CsInMgS₃ (Cmcm) | vdW-DF3-opt2 | volume 26.9 A^3/atom
As₂CaGa₂Si₂ (R3̄m) | r2SCAN+rVV10 | volume 21.8 A^3/atom
AlLaN₂ (P2₁2₁2₁) | r2SCAN | volume 13.9 A^3/atom
LiO₆Ti₂Y (Pmc2₁) | r2SCAN | volume 10.8 A^3/atom
B₂Ba₂HgO₆ (Pbca) | r2SCAN0 | volume 17.4 A^3/atom
ordered Rb₀.₇₅Li₀.₂₅Cl (R3̄c) | r2SCAN+rVV10 | volume 31.1 A^3/atom
InSe₂Tl (R3̄m) | r2SCAN | volume 27.3 A^3/atom [experimental value: InSe2Tl (I4/mcm): volume 27.77 Å³/atom (diffraction)]
ordered Hf₀.₂₅Ti₀.₇₅N (Pm3̄m) | r2SCAN | volume 10.1 A^3/atom
Co₄GaMn₂Sc (P4/mmm) | revTPSS | volume 12.0 A^3/atom
In₃Rh₄Sb₃Te₆ (R3) | r2SCAN+rVV10 | volume 25.7 A^3/atom
cubic perovskite SrTaO3 (Pm-3m) | r2SCAN | volume 13.1 A^3/atom
CrLu₂O₇Ta (Imma) | r2SCAN+U | volume 11.7 A^3/atom
Bi₂Cs₅PSn (P2₁/c) | r2SCAN+rVV10 | volume 44.0 A^3/atom
N₅Zr₆ (R3̄m) | r2SCAN | volume 13.2 A^3/atom
brannerite-type MnV2O6 (C2/m) | r2SCAN | volume 11.2 A^3/atom [experimental value: volume 11.39 Å³/atom (diffraction)]
Ca₃N₄Ta₂ (P3̄m1) | r2SCAN | volume 14.1 A^3/atom
Ba₃CaPd₃Si₂₀ (Pm3̄n) | r2SCAN | volume 20.4 A^3/atom
BaCr₅S₈ (C2/m) | r2SCAN | volume 18.5 A^3/atom
tetragonal O₃PbV | r2SCANh | volume 13.6 A^3/atom [experimental value: volume 13.49 Å³/atom (293 K, diffraction)]
Li₃Rh (Fm3̄m) | r2SCAN | volume 13.3 A^3/atom
ordered SnSe₀.₅S₀.₅ (R3m) | HSE06 | volume 26.6 A^3/atom
AcCrO₃ (Pm3̄m) | PBEsol | volume 11.8 A^3/atom
Mg₅OS₄ (P3m1) | r2SCAN+rVV10 | volume 16.8 A^3/atom
Fe₃Si (Pm3̄n) | revTPSS | volume 11.0 A^3/atom [experimental value: Fe3Si (Fm-3m): volume 11.24 Å³/atom (diffraction)]
zinc-blende AgCl, non-spin-polarized | r2SCAN | volume 26.9 A^3/atom [experimental value: AgCl (Fm-3m): volume 21.33 Å³/atom (diffraction)]
Fe3Rh3Pt2 (P4/mmm) | r2SCAN | volume 13.7 A^3/atom
NaLi2In3Se3S3 (I212121) | r2SCAN+rVV10 | volume 25.5 A^3/atom
TiMn2B4 (Immm) | r2SCAN | volume 8.5 A^3/atom
ordered Ga₀.₇₅Al₀.₂₅Te₀.₂₅Se₀.₇₅ (P3m1) | r2SCAN+D4 | volume 26.2 A^3/atom
FePd₃ (I4/mmm) | r2SCAN | volume 14.4 A^3/atom
K₈Pd₆Se₁₃ (R3̄m) | r2SCAN | volume 27.6 A^3/atom
AsITe (R3m) | HSE06+D3 | volume 29.9 A^3/atom